With optB88-vdW, we obtain for SbAs₃Te₃ (No. 8) an electronic density of states near the Fermi level (within about 0.4 eV) of 0.166 states/eV per atom.
With MS-B86bl, we obtain for V substituting for Ir in B2 IrAl (Pm-3m) (1 in 16) an electronic density of states near the Fermi level (within about 0.4 eV) of 0.221 states/eV per atom, a spin polarization near E_F of -7.83 %, a total spin magnetic moment of the cell of 2.99 μB and a maximum site-projected spin moment of 2.219 μB.
Calculations on a neutral N vacancy (site 2 of 3) in Hf₆N₅ (No. 12) (33-atom cell, N-rich) with PET-OMat-S (machine-learned potential) yield a ΔE_f of 3.22 eV.
Calculations on a freestanding sheet of Sn₃TeSeS₄ with r2SCAN (remark: doubtful) yield an ionization energy of 6.34 eV.
Calculations on Mg substituting for Sn (site 3 of 5) in Si6GeSn5 (Cm) (1 in 15) with LDA yield an electronic density of states near the Fermi level (within about 0.4 eV) of 0.151 states/eV per atom.
With PBEsol+D3(BJ), we obtain for a neutral Ga antisite on the Sb site (site 1 of 7) in Al₂Ga₅Sb₇ (No. 160) (42-atom cell, from the pure elements) (remark: doubtful: it includes the strain energy of another functional's geometry) a ΔE_f of 1.21 eV.
With MACE-MPA-0 (machine-learned potential), we obtain for a Bi dopant on a Ni site in Ni₂HfSi₂ (No. 139) (1 in 10) a substitution energy of 4.75 eV.
With MACE-MPA-0 (machine-learned potential), we obtain for an Os dopant on a Fe site in CsCl-type AlFe (1 in 16) a substitution energy of 0.02 eV.
Calculations on Ru₅V₄Sc (No. 123) with PBEsol yield a cell volume per atom of 13.7 Å^3/atom.
Calculations on Al₃Zr₅ (101) (No. 140) (9.6 Å film) with HSE06 (remark: doubtful: it includes the strain energy of another functional's geometry) yield a surface formation energy of 1.78 J m⁻².
With SevenNet-0 (machine-learned potential), we obtain for a neutral Li antisite on the Cd site (site 2 of 2) in AlCd₂LiSe₄ (No. 82) (40-atom cell, from the pure elements) a ΔE_f of -0.61 eV.
With r2SCAN, we obtain for a Br dopant on a W site in AlWO₄ (No. 65) (1 in 4) (remark: doubtful: the average over energy may be far from the value at the Fermi level itself, and can even change the other way) an electronic density of states near the Fermi level (within about 0.4 eV) of 0.222 states/eV per atom.
Calculations on Zn₂Mg₃CdO₆ (No. 8) with PBEsol yield a calculated energy gap of 1.49 eV.
Calculations on a neutral Ti-on-Zr antisite in HfZr4TiSi4 (P4/m) (30-atom cell) with r2SCAN yield an electronic density of states near the Fermi level (within about 0.4 eV) of 0.753 states/eV per atom.
When CdTlBr3 (Pnma) is measured, the volume is 29.86 Å³/atom (diffraction). Calculations on CdTlBr₃ (No. 62) with PET-OMAD-S (machine-learned potential) yield a cell volume per atom of 29.1 Å^3/atom.
Calculations on Mg₂BaP₂O₈ (10-11) (No. 147) (8.0 Å film) with HISS yield a calculated lowest direct bandgap of 6.855 eV.